Calculated properties

Calculations on PtCu3 (Pm-3m) with r2SCAN+SOC (remark: doubtful) yield a mean Fermi speed of 5.102 10⁵ m/s. Calculations on tetragonal CsO2 (-1.2% (001) biaxial strain) with DFT (r2SCAN) yield a mean Fermi speed of 0.946 10⁵ m/s, an E_strain of 1.861 meV/atom and a mean biaxial stress (tension positive) of -0.800 GPa. Calculations on Bi2PS (R-3m, No. 166) with DFT (PBEsol) yield a mean Fermi speed of 8.919 10⁵ m/s. Calculations on MgNbPt2 (P4/mmm, No. 123) with DFT (PBEsol) (remark: doubtful) yield a mean Fermi speed of 5.975 10⁵ m/s. Calculations on Ni3Ga (I4/mmm, No. 139) with DFT (PBEsol) yield a mean Fermi speed of 1.831 10⁵ m/s, a shear modulus (VRH average) of 73.53 GPa, an E_VRH of 197.3 GPa, an elastic constant C11 of 282.4 GPa, an elastic constant C12 of 146.6 GPa and an elastic constant C13 of 193.8 GPa. Calculations on CoNi3 (P-6m2, No. 187) (+0.5% (0001) biaxial strain) with DFT (PBEsol) yield a mean Fermi speed of 2.413 10⁵ m/s, a spin polarization near E_F of -77.23 %, a highest spin moment of any atom of 1.675 μB, an E_strain of 0.767 meV/atom and a mean biaxial stress (tension positive) of 2.263 GPa. In experiments on unstrained CoNi3 (alloy, Fm-3m), the ordered moment is 1.9 μB (for Co, neutron diffuse scattering). Calculations on InSnSb (I4mm) (on the lattice of InSnBi) with hybrid DFT (HSE06) (remark: doubtful) yield a mean Fermi speed of 11.40 10⁵ m/s. Calculations on B2 TiIr (4 GPa) with v2-sregTM (remark: doubtful) yield a mean Fermi speed of 2.900 10⁵ m/s. With TPSS, we obtain for Cu2SnSb (P-6m2, No. 187) (remark: doubtful) a mean Fermi speed of 8.485 10⁵ m/s. With DFT (r2SCAN), we obtain for Ag2Se (P-3m1, No. 164) (remark: doubtful) a mean Fermi speed of 3.797 10⁵ m/s. Calculations on CsCl-type PbSe (2 GPa) with DFT (PBEsol) yield a mean Fermi speed of 5.447 10⁵ m/s. Calculations on Nb2C (P-3m1) with hybrid DFT (HSE06) (remark: doubtful) yield a mean Fermi speed of 3.600 10⁵ m/s. With DFT-LDA, we obtain for L12 TiPt3 (Pm-3m, No. 221) (+0.5% axial strain in the [001] direction) a mean Fermi speed of 2.339 10⁵ m/s. Calculations on CdTa2Mo (P4/mmm) (on the lattice of CdZr2Mo) with LAK (remark: doubtful) yield a mean Fermi speed of 2.505 10⁵ m/s. Calculations on Te2Se (P-3m1) with HSE06+D3(BJ) yield a mean Fermi speed of 6.376 10⁵ m/s. Calculations on HfPd2In (P4/mmm, No. 123) with DFT (PBEsol) (remark: doubtful) yield a mean Fermi speed of 5.254 10⁵ m/s.